DFT results

r2SCAN predicts that Ti2FeSb2 in P-6m2 has an atomic volume of 18.7 A^3/atom.

As measured, TiO2 (I41/amd) has a volume of 12.01 Å³/atom (diffraction). r2SCAN predicts that anatase titanium(IV) oxide has an atomic volume of 11.4 A^3/atom.